rock-salt CaO, (001) in-plane biaxial strain of +3.6%, no out-of-plane cell relaxation; GW (G0W0@LDA); calculated band gap 6.04 eV [measured: unstrained CaO (Fm-3m): band gap = 7.03 eV]
CsCl-type GaIr; r2SCAN meta-GGA; calculated band gap 0.00 eV
GaN3ScY (P3m1, trigonal); HSE06 hybrid DFT; calculated band gap 1.84 eV
cubic CTa, under 4 GPa pressure; DFT (PBEsol); calculated band gap 0.00 eV
nitratine (NaNO3) (R-3c), at 2.5 GPa; HSE06@PBE; calculated band gap 5.27 eV
2H-CSi (P63mc, hexagonal), (10-10) in-plane biaxial strain of +1%, no out-of-plane cell relaxation; HSE06@PBE; calculated band gap 3.15 eV [measured: unstrained CSi (2H, P63mc): band gap = 3.3 eV (indirect)]
CdMgS2 (R3m, rhombohedral); r2SCAN meta-GGA; calculated band gap 2.49 eV
GeSi3 (P-4m2, tetragonal), shear strain of +3% between the [110] and [001] directions; DFT-LDA (remark: doubtful: the gap is so narrow that the bands may be crossed or inverted); calculated band gap 0.07 eV
rock-salt LaTe, under 4.5 GPa pressure; r2SCAN meta-GGA; calculated band gap 0.00 eV [measured: LaTe (NaCl type, Fm-3m) at ambient pressure: band gap = 0 eV (a metal, no gap)]
CdMg3Se4 (P-43m, cubic); PBE0@PBE; calculated band gap 3.67 eV
HfSiC2 (P3m1), +3% uniaxial strain along [1-100]; rSCAN; calculated band gap 1.73 eV
AlSb (F-43m); GW (G0W0@LDA); calculated band gap 1.58 eV [measured: band gap = 1.62 eV (zincblende)]
Ti2CN (R-3m); r2SCAN meta-GGA; calculated band gap 0.00 eV
antifluorite Li2S (Fm-3m, cubic), +2.4% equibiaxial strain in (111); GW (G0W0@PBE); calculated band gap 4.94 eV
α′-Ag3In (Pm-3m); revPBE; calculated band gap 0.00 eV
Al2GaN3 (P-3m1, trigonal); GW (G0W0@PBE); calculated band gap 4.28 eV [measured: Al2GaN3 (alloy, P63mc): band gap = 4.87 eV (film, optical transmittance and reflectance)]
half-Heusler YNiBi (F-43m); GW (G0W0@PBE); calculated band gap 0.72 eV
fluorite CdF2, uniaxial [001] strain of -2%; HSE06@PBE; calculated band gap 5.15 eV [measured: unstrained CdF2 (Fm-3m): band gap = 8.0 eV (approximate)]
wurtzite InN (P63mc, hexagonal), +4.5% equibiaxial strain in (0001); r2SCAN0 (remark: doubtful: the step to a band edge, which was taken from another method's bands, may not hold here); calculated band gap 1.26 eV [measured: unstrained InN (wurtzite, P63mc): band gap = 0.69 eV (0 K)]
cubic SeZn, under 0.5 GPa pressure; HSE06@PBE; calculated band gap 2.43 eV [measured: SeZn (F-43m) at ambient pressure: band gap = 2.7 eV (bulk)]
As2CaPd2 (I4/mmm, tetragonal), lattice parameters set to CaFe2As2 values; revTPSS; calculated band gap 0.00 eV [measured: unstrained As2CaPd2 (ThCr2Si2 type, collapsed tetragonal, I4/mmm): band gap = 0 eV (a metal, no gap)]
AlN3ScY (P3m1, trigonal), -1% equibiaxial strain in (0001); GW (G0W0@PBE); calculated band gap 0.97 eV
AuCaP (F-43m, cubic); DFT (PBEsol); calculated band gap 0.00 eV
In2AlPAs2 (I-4m2); HSE06 hybrid DFT; calculated band gap 1.51 eV
AgCuS (Cmcm, orthorhombic); WC (remark: doubtful: the gap is so narrow that the bands may be crossed or inverted); calculated band gap 0.10 eV [measured: AgCuS (room-temperature orthorhombic (beta), Cmc21): band gap = 0.9 eV (optical diffuse reflectance)]
InAlP2 (P-4m2), on the lattice of GaAlP2; HSE06@PBE; calculated band gap 2.06 eV [measured: Al0.5In0.5P (alloy, F-43m): smallest direct gap = 2.69 eV (film, 5 K)]
MgO2Zn (R-3m, rhombohedral), +1.5% equibiaxial strain in (0001); PW91; calculated band gap 2.59 eV [measured: MgO2Zn (alloy, P63mc): band gap = 4.5 eV (film)]
As2BGa (R3m, rhombohedral); DFT (PBE); calculated band gap 0.35 eV
Al2V (P6/mmm, hexagonal); DFT (PBEsol); calculated band gap 0.00 eV
marcasite-type RuP2 (Pnnm); GW (G0W0@LDA) (remark: doubtful: the step to a band edge, which was taken from another method's bands, may not hold here); calculated band gap 0.64 eV [measured: optical gap = 1.0 eV (ceramic, 298 K, approximate, sintered, diffuse reflectance)]
KSnAs (P63mc); DFT-LDA; calculated band gap 0.35 eV [measured: optical gap = 0.65 eV (from a Tauc plot for an indirect gap, at an unstated temperature, by diffuse reflectance)]
GeSiC2 (R3m); PBE0@PBE; calculated band gap 1.65 eV